## CeAl2 in P6/mmm
r2SCAN results
average volume per atom: 23 Å3/atom
measured: CeAl2 (Fd-3m): volume = 21.74 Å³/atom (diffraction)